First-principles data

Ni₄SiTb [No. 65], +1% biaxial strain in the (001) plane, other dimensions held
functional: GGA-PBE
magnetic moment per atom: 1.01 μ_B/atom

GeO₈Si₂Sn [No. 5], -2% biaxial strain in the (010) plane
functional: PBE0@PBE
computed smallest valence-to-conduction band gap at the same k-point: 6.104 eV

Bi₂STe₂, free-standing 2D crystal
functional: PBE0@PBE
ionization potential: 6.22 eV

AlGa₂InO₆ [No. 146]
functional: GGA-PBEsol
electron band mass: 0.25 m_e

BaSnP2O8 [C2/m], -4.5% uniaxial strain along [010]
functional: HSE
computed E_g: 5.64 eV
measured: unstrained BaSnP2O8 (C2/m): optical gap = 3.65 eV (UV absorption edge, UV-Vis absorption)

Bi₂Mn₃Zr₃ [No. 155], no spin
functional: r²SCAN
remark: doubtful: it includes the strain energy of another functional's geometry
E − E_FM (FM-initialized reference): 1031 meV per Mn atom

C₃Nb₂Ta [No. 187]
functional: PET-OMat-S (machine-learned potential)
formation energy: -0.17 eV atom⁻¹

hexagonal lanthanum sesquioxide, +1.5% biaxial strain in the (0001) plane
functional: PET-OMat-S+D3(BJ) (machine-learned potential)
lowest q = 0 optical phonon frequency ν_opt (minus sign if imaginary): 102.5 1/cm

delafossite AgLuO₂, +0.5% uniaxial strain along [11-20]
functional: GGA-PBEsol
c-axis length: 18.48 Å
mass density: 8.459 g/cm^3
nearest-neighbor distance averaged over all atoms: 2.086 Å
shortest bond length from Lu to its first coordination sphere: 2.220 Å
maximum distance from Lu to its first-shell neighbors: 2.224 Å
mean ε_trans: -0.115 %
measured: unstrained AgLuO2 (R-3m): a = 3.409, c = 18.588 Å (powder XRD)

LiTaO3 [Pm-3m]
functional: HSE06@PBE
computed smallest valence-to-conduction band gap at the same k-point: 4.902 eV
measured: LiTaO3 (R3c): smallest direct gap = 4.9 eV (298 K)

LiAg3 [P63/mmc]
functional: MS2
computed E_g: 0.00 eV

TaReS4 [P-6m2]
functional: r2SCAN+rVV10
volume: 18.6 Å³ per atom